1. titania (P3_121): GGA-PBE electron effective mass 1.19 m0; vs experimental value: TiO2 (anatase, I41/amd): electron mass 1 m_e (smallest effective mass, slightly oxygen-deficient)
2. SnSSe (P63mc): r2SCAN+D3(BJ) unit-cell edge length a 3.743 Å, unit-cell edge length c 12.13 Å, crystal density 5.184 g/cm³, average nearest-neighbor distance ⟨dNN⟩ 2.628 Å
3. Cd3PbS2Se2 (Cm), biaxially strained by +1% in the (100) plane: GGA-PBEsol volume 28.7 Å3/atom
4. bayerite (H3AlO3), biaxially strained by -1% in the (100) plane: GLLB-SC computed Eg (direct) 9.509 eV
5. Sn2MgCa (P4/mmm): GGA-PBE (remark: doubtful) mean Fermi velocity ⟨vF⟩ 7.035 10⁵ m/s
6. PdPtSi2 (P21/m): GGA-PBE volume 15.2 Å3/atom
7. zinc silicon nitride (P3m1): GGA-PBE unit-cell edge length a 3.072 Å, unit-cell edge length c 5.268 Å, crystal density 4.686 g/cm³, average nearest-neighbor distance ⟨dNN⟩ 1.791 Å
8. Ni5PtFeMn (Pmmm): LAK density of states N(E) averaged over approximately EF ± 0.2 eV 0.355 states/eV per atom, DOS spin polarization near EF -19.66 %, maximum spin magnetic moment on a single atom 3.790 μ_B
9. In4PN3 (P-43m): GFN1-xTB (tight binding) volume 19.6 Å3/atom
10. ordered Ba0.5Sr0.5HfO3 (P4/mmm), uniaxial strain ε = -1% along [110]: PET-OMat-S (machine-learned potential) (remark: doubtful: the cells may differ in a second way, such as a distortion that only some of them made, so their differences needn't come from the stated change) strain energy per atom -0.208 meV/atom, stress along the uniaxial loading direction (positive for tension) -1.381 GPa
11. HgTe (Pm-3m): MACE-MPA-0 (machine-learned potential) volume 27.9 Å3/atom; vs experimental value: HgTe (F-43m): volume 33.70 Å³/atom (diffraction)
12. NiAs-type SnAu, at p = 4 GPa: revTPSS volume 21.6 Å3/atom; vs experimental value: SnAu (P63/mmc) at ambient pressure: volume 22.35 Å³/atom (diffraction)